DFT results

## In7AsSb6 (space group I-4m2), Sn-for-In substitution (SnIn) (site 2 of 4), site fraction 1/14
PBEsol results
calculated energy of the lowest unoccupied state relative to the highest occupied state: 0.000 eV

## Mg5IrPd4 (space group P4/mmm)
LDA results
calculated E_gap: 0.00 eV

## BaCu2P2 (barium copper phosphide) (space group I4/mmm)
r2SCAN results
DOS within ~0.2 eV of EF: 0.495 states/eV per atom

## Rh3CuZn2, (010) film, about 13 Å thick ({110} on the underlying cubic axes), with Ni for the outermost Cu
HSE06 results
remark: doubtful
work function Φ: 4.61 eV

## Cd5S3SeTe (space group Imm2), (010) face, t_film = 4.3 Å
HSE06 results
calculated smallest valence-to-conduction band gap at the same k-point: 2.323 eV

## Cd2Hg5Te7 (cadmium mercury telluride) (space group I-4m2)
r2SCAN results
lattice parameter along the a axis: 4.652 angstrom
lattice constant c: 45.87 angstrom

## BaPdGeSi2 (space group I4mm), Pb substituting for Ge, 1 in 5
HSE06 results
DOS within ~0.4 eV of EF: 0.293 states/eV per atom

## ordered W0.375Mo0.625 (space group Im-3m), Fe-for-Mo substitution (FeMo) (next to 8 Mo), site fraction 1/20
PBEsol results
DOS within ~0.4 eV of EF: 0.612 states/eV per atom
spin polarization near the Fermi level: 3.47 %
maximum local spin moment: 2.483 μ_B

## BaCaGa2Si2 (barium calcium gallium silicide) (space group P63/mmc), neutral Si on the Ga site (SiGa), supercell of 36 atoms
r2SCAN+SOC results
DOS within ~0.4 eV of EF: 0.345 states/eV per atom

## As2S2Se, Pb-for-As substitution (PbAs) (site 2 of 2) in a sheet, site fraction 1/8
PBEsol results
remark: doubtful
work function Φ: 5.67 eV

## Co2ZnSi (space group Fm-3m)
HSE06 results
remark: doubtful: it includes the strain energy of another functional's geometry
E_form: -0.09 eV/atom

## Mn2GeSe4 (space group I-42m), (101) face, t_film = 15.2 Å
PBEsol results
remark: not the ground state
magnetic moment: 1.42 μ_B/atom

## SrInClBr2 (space group P21/m), (010) face, t_film = 9.4 Å
PBEsol results
ionization potential: 5.63 eV

## Sr-Mg-Pt-In compound SrMg2PtIn (space group I4mm), neutral In on the Pt site (InPt), supercell of 25 atoms
r2SCAN results
average outward relaxation of the first-neighbor shell around the defect: 0.165 angstrom
maximum change in position of a host atom: 0.181 angstrom

## Ta2N (space group P-31m), Cd substituting for Ta, 1 in 18
r2SCAN+rVV10 results
ΔE_sub: 3.29 eV

## double perovskite Ca2NiWO6
HSE06 results
calculated widest DOS gap near the Fermi level EF: 4.063 eV
calculated energy of the lowest unoccupied state relative to the highest occupied state: 4.063 eV
maximum local spin moment: 1.755 μ_B
expt.: ordered moment = 1.94 μB (for Ni, 10 K, neutron powder diffraction)